DFT results

MgSn$_2$S$_2$Se (I4mm, no. 107) by LDA (remark: doubtful: the gap is so narrow that the bands may be inverted) → hole mass (harmonic mean over directions) 0.124 m_e
HfN (P6$_3$/mmc, no. 194), relaxed from P63/mmc by MACE-MPA-0 (machine-learned potential) → volume 11.7 Å³/atom; vs experimental value: HfN (Fm-3m): volume = 11.53 Å³/atom (diffraction)
Zn$_4$HgS$_2$Te$_3$ (Cm, no. 8) by MACE-MPA-0 (machine-learned potential) → bulk modulus 46 GPa
Sn$_2$TeO$_5$ (P$\bar{4}$2$_1$c, no. 114) by MS-B86bl → mean electron effective mass 2.76 m_e